- beta-Co: PBEsol c44 165.9 GPa, max. atomic spin moment ms 1.670 Bohr magnetons, shear sound speed (polycrystalline) 3.519 km/s, Debye temperature from elastic constants 535.3 K [experimental value: C44 = 92 GPa (298 K), Debye temperature = 410 K (cubic); Co (cubic close-packed (fcc), nanocrystalline, Fm-3m): ordered moment = 1.8 μB (film, 21.6 nm, for Co, 300 K, SQUID magnetometry); Co (hcp, P63/mmc): transverse speed of sound = 3037 m/s (polycrystal)]